Within HSE, tetragonal Ti₃MoAl₂ (P4/mmm, #123) (under 8 GPa pressure) is found to have a calculated energy gap of 0.00 eV.
Within r²SCAN, monoclinic Ga₅AlP₂Sb₄ (C2, #5) (-1.6% biaxial strain parallel to (001)) is found to have a lattice parameter a of 17.35 Å, a lattice constant b of 5.826 Å, a c of 5.986 Å, a ρ_calc of 5.076 g/cm^3, an average nearest-neighbour interatomic distance of 2.459 Å and a distance from phosphorus to the closest atom in its first coordination shell of 2.377 Å.
tetragonal NiAg₃ (I4/mmm, #139) was studied in rMS-RPBEl, where its volume equals 15.5 Å3/atom.
rhombohedral NiAu₆ (R3̄m, #166) was studied in GGA-PBEsol, where its mean density of states in a window of roughly ±0.2 eV centred on EF equals 0.407 states/eV per atom.
monoclinic CoNiSi₂ (P2₁, #4) (+2.4% biaxial strain parallel to (010)) was studied in PET-OMat-S (machine-learned potential), where its strain energy equals 11.24 meV/atom and its average in-plane stress (tensile positive) equals 6.675 GPa.
triclinic C₁₄H₁₄N₄O₆ (P1̄, #2) (under 6 GPa pressure) was studied in TPSSh, where its calculated energy gap equals 2.95 eV.
Within GGA-PBEsol, hexagonal Ta₄GaGeC₂ (P6̄m2, #187) is found to have a formation energy of -0.57 eV atom⁻¹.
orthorhombic ordered BeGe₀.₅Si₀.₅As₂ (Ama2, #40) was studied in r²SCAN, where its direction-averaged hole mass mh (harmonic mean) equals 0.225 m0 and its total energy with respect to the I4̄-ordered phase equals 35.75 meV/atom.
Within r2SCAN+D3(BJ), monoclinic C₆H₂Cl₂O₄ (P2₁/c, #14) is found to have a volume of 12.1 Å3/atom. In the lab, it shows a volume of 12.31 Å³/atom (100 K, diffraction).
Within r2SCAN+rVV10, BiSb3As4Se4 (Cm) (remark: doubtful: it includes the strain energy of another functional's geometry) is found to have a formation energy of -0.11 eV atom⁻¹.
Within HSE, C40 CrSi2 (P6222) (+1% uniaxial strain along [11-20]) is found to have a volume of 11.5 Å3/atom. Measurements on unstrained CrSi2 (P6422) find a volume of 12.02 Å³/atom (diffraction).
Within HSE06+D3(BJ), tetragonal CaRuAs (P4/nmm, #129) (remark: without LO-TO splitting) is found to have a highest Γ-point phonon frequency of 274 1/cm.